CdHgSeTe (P3m1), -2% biaxial strain in the (0001) plane by PBE+SOC -> E(ε) − E(0) 5.914 meV per atom, mean in-plane normal stress in the tension-positive convention -1.436 GPa
indium aluminum arsenide (InAl2As3) (P3m1), +0.8% uniaxial strain along [0001] by PBE0 -> calculated direct gap Eg,dir 2.243 eV
Li-Pd-Sn compound LiPdSn2 (Fm-3m) by MACE-MPA-0 (machine-learned potential) -> vL (polycrystal) 3.377 km/s, transverse elastic wave velocity in the polycrystal 1.321 km/s, Debye temperature ΘD from the average sound velocity 164.8 K
Ba2ZrPbO6 (P4/mmm) by PBE (remark: without LO-TO splitting) -> highest-frequency Γ mode without LO–TO splitting 653 cm^-1
Ti3Ta3Al2C4 (P-3m1), +4.5% shear strain between [1-100] and [0001] by PET-MAD-S 1.6 (machine-learned potential) -> E(ε) − E(0) 12.04 meV per atom, shear stress τ 6.593 GPa
cubic silicon nitride by vdW-DF-cx -> G_VRH 247.9 GPa, E_Hill 575.5 GPa, elastic tensor component C11 500.8 GPa, elastic tensor component C12 174.0 GPa, elastic tensor component C44 327.8 GPa; vs measured: shear modulus = 148 GPa (γ, spinel, nanoindentation), Young's modulus = 583.8 GPa (cubic spinel (gamma), ceramic, Brillouin scattering)
CSiO4 (F-43m) by SevenNet-0+D3(BJ) (machine-learned potential) (remark: without LO-TO splitting) -> highest-frequency Γ mode without LO–TO splitting 1289 cm^-1
TaNb3As2P2 (Pmm2) by PBEsol (remark: without LO-TO splitting) -> highest-frequency Γ mode without LO–TO splitting 381 cm^-1
AgAu3O2 (R-3m) by revPBE -> calculated band gap 0.83 eV
Ge2Bi2Te5 (R3m), -1.5% uniaxial strain along [1-100], other dimensions held by LDA -> E(ε) − E(0) 1.692 meV per atom, uniaxial stress (tension positive) -1.213 GPa
Fe-Pt-Ni-Ag compound Fe3Pt6Ni2Ag (C2/m) by PBE -> calculated band gap 0.00 eV
Ga5AlAs5P (P3m1) by MACE-MPA-0 (machine-learned potential) (remark: without LO-TO splitting) -> highest-frequency Γ mode without LO–TO splitting 340 cm^-1
HfSnSi2O8 (P2), +2% biaxial strain in the (010) plane, other dimensions held by PBE -> mean in-plane normal stress in the tension-positive convention 7.133 GPa
tantalum niobium nitride (TaNb3N4) (Pm) by PET-OMat-S (machine-learned potential) -> incompressibility 210 GPa
Y3InO (Pm-3m) by PBEsol -> heat of formation -1.55 eV/atom
HfTiC (R3m), +1% biaxial strain in the (0001) plane by MACE-MPA-0 (machine-learned potential) -> E(ε) − E(0) 3.080 meV per atom, mean in-plane normal stress in the tension-positive convention 3.305 GPa
FeNiB2 (Amm2), +2.4% uniaxial strain along [010] by LDA (remark: doubtful) -> net magnetization 0.12 μB/atom
cubic calcium fluoride, -3% biaxial strain in the (001) plane by PBEsol (remark: without LO-TO splitting) -> highest-frequency Γ mode without LO–TO splitting 359 cm^-1; vs measured: unstrained CaF2 (fluorite, Fm-3m): highest zone-centre phonon = 323 cm⁻¹ (single crystal, 300 K, Raman spectroscopy)
InGaAlN3 (Imm2), +1.2% biaxial strain in the (001) plane by PBEsol -> lattice parameter a 3.296 Å, unit cell dimension b 3.298 Å, unit-cell parameter c 13.70 Å, mass density 5.653 g/cm3, average nearest-neighbor distance ⟨dNN⟩ 1.971 Å, shortest bond length from N to its first coordination sphere 1.918 Å
Si5GeN8 (Pm), +1.5% uniaxial strain along [100], other dimensions held by PBEsol (remark: doubtful) -> E(ε) − E(0) 2.688 meV per atom
AuSn3 (Pm-3m) by PBE -> average Fermi velocity 8.663 10⁵ m/s, G_VRH 5.05 GPa, E_Hill 14.72 GPa, elastic tensor component C11 60.61 GPa, elastic tensor component C12 58.82 GPa, elastic tensor component C44 12.86 GPa
Ba2BiTaO6 (C2/m), +1% biaxial strain in the (001) plane by PBE0@PBE -> calculated band gap 4.41 eV; vs measured: Ba2BiTaO6 (R-3): band gap = 3.2 eV (film, 40 nm, optical absorption)
CdI2-type tin diselenide, +1.5% uniaxial strain along [1-100] by PBE -> calculated band gap 0.25 eV; vs measured: SnSe2 (P-3m1): band gap = 1.03 eV (n-type)
indium aluminum arsenide (In3Al2As5) (Cm) by SevenNet-0 (machine-learned potential) -> G_VRH 21.84 GPa, E_Hill 57.26 GPa, VRH Poisson's ratio 0.311, theoretical Vickers hardness (Hv, empirical model) 3.298 GPa, vL (polycrystal) 4.093 km/s, transverse elastic wave velocity in the polycrystal 2.144 km/s
yttrium scandium indium nitride (Y2ScInN4) (R3m) by r2SCAN+rVV10 (remark: doubtful: it includes the strain energy of another functional's geometry) -> heat of formation -1.60 eV/atom
MgGeSb2 (Pna21) by r2SCAN -> mass density 4.486 g/cm3, average nearest-neighbor distance ⟨dNN⟩ 2.682 Å, lattice parameter a 7.631 Å, unit cell dimension b 9.025 Å, unit-cell parameter c 7.319 Å, average of the 4 shortest interatomic distances from the Sb site 2.739 Å
ZrTiSi2 (Pmn21) by PW91 (remark: doubtful: it includes the strain energy of another functional's geometry) -> heat of formation -0.82 eV/atom
hafnium titanium boride (HfTiB4) (P6/mmm), +3.6% uniaxial strain along [0001], other dimensions held by LAK -> DOS within ~0.2 eV of EF 0.113 states/eV per atom, E(ε) − E(0) 17.27 meV per atom, uniaxial stress (tension positive) 15.61 GPa
titanium trichloride (TiCl3) (P-31m) by vdW-DF-C09 -> calculated band gap 0.00 eV
rubidium palladium selenide (Rb2Pd3Se4) (Fddd) by PBEsol0 -> calculated direct gap Eg,dir 2.645 eV
gallium vanadium carbide (GaVC2) (P63mc) by PET-OMAD-S (machine-learned potential) -> lowest zone-centre optic mode frequency (negative when imaginary) 83.65 cm^-1
Na3AlCSe (Ima2) by SevenNet-0+D3(BJ) (machine-learned potential) -> average volume per atom 18.3 Å3/atom